When VMoSi₂ (space group Pmm2) is calculated with PBEsol, the volume is 13.7 A^3/atom. We ran r2SCAN on BaLuCu2Ge2 (space group P-3m1) and found that its volume is 21.5 A^3/atom. When KRbPdH₂ (space group Cmcm) is calculated with r2SCAN, the volume is 22.2 A^3/atom. When Mg2Cd4TeSSe4 (space group C2/m) is calculated with HSE06, the volume is 22.6 A^3/atom. When Sr₂CdBr₆ (space group P3̄1m) (pressurized to 1.5 GPa) is calculated with PET-OMat-S+D3(BJ) (machine-learned potential), the volume is 31.7 A^3/atom. We ran PBEsol on ScTiMn₄ (space group F4̄3m) ((111) plane strained biaxially by -2%) and found that its volume is 12.6 A^3/atom. When AgAlTe2 (I-42d) at ambient pressure is measured, the volume is 29.31 Å³/atom (diffraction). We ran PBEsol on AgAlTe₂ (space group I4̄2d) (pressurized to 2 GPa) and found that its volume is 28.8 A^3/atom. When Hf₂SiAs₃ (space group P4̄m2) is calculated with PBEsol, the volume is 17.7 A^3/atom. When InGa2P2As (space group I-4m2) (at 1.5 GPa) is calculated with vdW-DF3-opt2, the volume is 22.6 A^3/atom. Experimentally, unstrained MgB2 (P6/mmm) has a volume of 9.68 Å³/atom (diffraction). We ran mBEEF on AlB2-type MgB2 (space group P6/mmm) (-3% uniaxial strain along [11-20]) and found that its volume is 9.3 A^3/atom. Measurements on unstrained Ba2SnO4 (I4/mmm) find a volume of 16.17 Å³/atom (diffraction). We ran TM on K2NiF4-type Ba₂SnO₄ ((001) plane strained biaxially by +1.6%) and found that its volume is 16.8 A^3/atom. We ran HSE06 on Ba6SrCa2Zn3 (space group Cmm2) (+1.5% biaxial strain in the (001) plane) and found that its volume is 46.9 A^3/atom. When Mg₄AgPt₃Sb₄ (space group P4̄3m) is calculated with r2SCAN, the volume is 21.2 A^3/atom. When PtAgZn₂ (space group Fm3̄m) is calculated with r2SCAN, the volume is 14.8 A^3/atom. We ran PBEsol on In₃Al₃PAs₅ (space group P3m1) and found that its volume is 25.0 A^3/atom. When RbBC (space group P63/mmc) is calculated with r2SCAN, the volume is 12.8 A^3/atom.